{"formula": "rhombohedral Zn₅S₃SeTe", "sg": "R3m, No. 160", "xc": "DFT-PBEsol", "calculated band gap [eV]": 0.22}
{"formula": "tetragonal PdNiSn₂", "sg": "P4/mmm, No. 123", "xc": "DFT-PBEsol", "remark": "without LO-TO splitting", "highest zone-center phonon frequency [cm-1]": 164}
{"formula": "orthorhombic W₄GeSi₇", "sg": "Pmm2, No. 25", "xc": "DFT-PBEsol", "formation energy [eV/atom]": -0.39}
{"formula": "orthorhombic ScPb₂TaO₆", "sg": "Amm2, No. 38", "xc": "PET-OMAD-S (machine-learned potential)", "bulk modulus [GPa]": 118}
{"formula": "monoclinic Cu₂Al₂SeS₃", "sg": "C2, No. 5", "case": "+2% [010] uniaxial strain", "xc": "PET-OMAD-S (machine-learned potential)", "energy relative to the unstrained cell [meV/atom]": 1.256, "uniaxial stress, positive in tension [GPa]": 1.106}
{"formula": "orthorhombic Ba₂Pd₂SiGe₅", "sg": "Amm2, No. 38", "xc": "DFT-PBEsol", "bulk modulus [GPa]": 82}
{"formula": "tetragonal NbMnPt₂", "sg": "I4/mmm, No. 139", "xc": "DFT-PBEsol", "remark": "not the ground state", "longitudinal speed of sound in a polycrystal [km/s]": 5.115, "transverse speed of sound in a polycrystal [km/s]": 2.811, "elastic Debye temperature [K]": 380.6}
{"formula": "rhombohedral Ba₄N₂HI", "sg": "R3̄m, No. 166", "xc": "PET-OMat-S (machine-learned potential)", "volume [Å³/atom]": 28.7}
{"formula": "rhombohedral TiSiC₂", "sg": "R3m, No. 160", "xc": "SOGGA", "remark": "doubtful", "mean electron effective mass [m_e]": 0.77}
{"formula": "rhombohedral MoPd₃", "sg": "R3̄m, No. 166", "xc": "DFT-HSE06", "calculated band gap [eV]": 0.00}
{"formula": "HfZrRh2As2", "sg": "P-4m2", "xc": "PBEsol+U", "mean electron effective mass [m_e]": 0.44}
{"formula": "hexagonal HfNbP", "sg": "P6̄2m, No. 189", "xc": "revTPSS", "volume [Å³/atom]": 16.5}
{"formula": "orthorhombic BaAuAs₂", "sg": "Cmcm, No. 63", "xc": "DFT-HSE06", "calculated band gap [eV]": 0.00}
{"formula": "trigonal KLiZnTe₂", "sg": "P3m1, No. 156", "xc": "optB86b-vdW", "hole mass (harmonic mean over directions) [m_e]": 0.391}
{"formula": "rhombohedral KNa₄F₅", "sg": "R3̄m, No. 166", "xc": "DFT-HSE06", "lowest optical phonon at the zone centre (negative if imaginary) [cm⁻¹]": 75.55}
{"formula": "rhombohedral Ag₅In", "sg": "R32, No. 155", "xc": "DFT-HSE06", "formation energy [eV/atom]": -0.06}
{"formula": "rhombohedral MgGeN₂", "sg": "R3m, No. 160", "xc": "PET-OMat-S (machine-learned potential)", "lowest optical phonon at the zone centre (negative if imaginary) [cm⁻¹]": 145.6, "mean lattice thermal conductivity at 300 K [W/(m K)]": 43.55, "lattice thermal conductivity across the c axis at 300 K [W/(m K)]": 47.17, "lattice thermal conductivity along the c axis at 300 K [W/(m K)]": 36.30, "mean lattice thermal conductivity at 300 K with a single isotope of each element [W/(m K)]": 48.75}
{"formula": "tetragonal Mg₂ZnCdIn₂", "sg": "P4̄m2, No. 115", "xc": "optB88-vdW", "density of states within about 0.4 eV of the Fermi level [states/eV per atom]": 0.352}
{"formula": "rhombohedral Ti₂GaP", "sg": "R3̄m, No. 166", "xc": "PET-MAD-S 1.6 (machine-learned potential)", "elastic constant C44 [GPa]": 79.29, "Poisson's ratio (Hill average)": 0.331, "longitudinal speed of sound in a polycrystal [km/s]": 6.029, "transverse speed of sound in a polycrystal [km/s]": 3.033, "elastic Debye temperature [K]": 400.1}
{"formula": "orthorhombic Co₃Ga₂Ge", "sg": "Cmmm, No. 65", "xc": "vdW-DF2", "calculated band gap [eV]": 0.00}
{"formula": "B4PAsSb2", "sg": "R3m", "case": "+1% uniaxial strain along [11-20], other dimensions held", "xc": "DFT-HSE06", "remark": "without LO-TO splitting", "highest zone-center phonon frequency [cm-1]": 774}
{"formula": "orthorhombic CaS₃", "sg": "Aea2, No. 41", "xc": "r2SCAN+D3(BJ)-ATM", "calculated band gap [eV]": 1.13}
{"formula": "hexagonal GaN", "xc": "PET-OMat-S (machine-learned potential)", "mean lattice thermal conductivity at 300 K [W/(m K)]": 185.5, "lattice thermal conductivity across the c axis at 300 K [W/(m K)]": 189.1, "lattice thermal conductivity along the c axis at 300 K [W/(m K)]": 178.3, "mean lattice thermal conductivity at 300 K with a single isotope of each element [W/(m K)]": 246.2, "observed": "thermal conductivity 2.2 W/(cm K) (n-type), thermal conductivity 2 W/(cm K) (single crystal, 1e+18 carriers per cm³, in the basal plane, 298 K, n-type, laser flash), thermal conductivity 200 W/(m K) (along c)"}
{"formula": "rhombohedral MnCo₃", "sg": "R3̄m, No. 166", "case": "in the unit cell of RuCo₃", "xc": "DFT-PBEsol", "remark": "doubtful", "net magnetic moment [μB/atom]": 0.83, "observed": "unstrained Co0.75Mn0.25 (alloy, Fm-3m): saturation moment per atom 0.5 μB (magnetisation)"}